compound	space group	case	method	remark	theoretical band gap E_g [eV]	experiment
Zr2GeO6	Immm	in the unit cell of Zr2HfO6	DFT-PBE	-	0.7	-
Sn2GeSi3N8	Pm	-	PBE0@PBE	-	4.0	-
BiIn3O6	R3	-	HSE06@PBE	-	2.7	-
h-BN	P63/mmc	+1.5% isotropic strain within the (0001) plane	GW (G0W0 from PBE)	-	4.8	unstrained BN (h-BN, P63/mmc): band gap 6.1 eV
Pb5STe4	I4/mmm	-	DFT-PBE	-	0.5	-
TlIn3SbBi3	Amm2	-1.5% isotropic strain within the (001) plane	DFT-r2SCAN	-	0.0	-
WMoS3Se	P3m1	+1% biaxial strain in the (0001) plane	PBE0@PBE	-	1.8	-
Zn5S4Te	R3m	-	DFT-PBE	doubtful: the gap is so narrow that the bands may be crossed or inverted	0.1	-
Al4Se3S	P3m1	-	PBE+D3(BJ)	-	1.2	-
SiWO5	I4mm	at 6 GPa	vdW-DF2	-	1.5	-
TiPt2SeTe5	P3m1	-	DFT-HSE06	-	0.0	-
tetragonal PbTiO3	P4mm	uniaxially strained by -0.75% along [001]	LDA (VWN)	-	1.8	-
Ti2V2CN	C2/m	-0.5% biaxial strain in the (001) plane	DFT-r2SCAN	-	0.0	-
TaVN2	P3m1	-	LAK	-	0.0	-
Ga2AlPAs2	I-4m2	-	PBE0@PBE	-	2.7	-
SnSi3O8	R3m	-	DFT-PBE	-	3.1	-
SrCaPCl	P4/mmm	-	rSCAN	-	0.3	-
MgZn4O5	P3m1	P3m1-type order, 20% pairs of dissimilar atoms	HSE06@PBE	-	2.8	Zn0.8Mg0.2O (alloy, wurtzite, P63mc): optical gap 3.75 eV (film, 300 K, nominal composition, Mg fraction 0.1725 by EDX, Tauc plot of absorption)
AlSc3O6	R3	-	DFT-HSE06	-	6.2	-
diaspore (HAlO2)	Pnma	-	HSE06@PBE	-	7.7	-
Si2As3PO14	P1	-2% isotropic strain within the (001) plane	RPBE	-	2.9	-
GaN	-	-	r²SCAN0	-	4.2	band gap 3.4 eV (wurtzite, at Γ)
δ-GaSe	P63mc	+3% isotropic strain within the (0001) plane	PBE0@PBE	-	1.3	GaSe (P63mc): band gap 3.5 eV (film, 1 layer, 77 K, scanning tunnelling spectroscopy)
zinc-blende CdS	F-43m	+0.75% isotropic strain within the (110) plane	PBE0	-	2.6	unstrained CdS (F-43m): band gap 2.5 eV